MoN₂F₄ (#2) | r2SCAN+rVV10 | calculated band gap 0.5 eV
MnGa₄ (#229), +2% biaxial strain in the (001) plane, other dimensions held | LDA | density of states within about 0.4 eV of the Fermi level 0.522 states/eV per atom | largest spin moment on one atom 0.930 μB [measured: unstrained MnGa4 (cubic PtHg4 type, Im-3m): ordered moment = 0.8 μB (for Mn, 1.5 K, neutron powder diffraction)]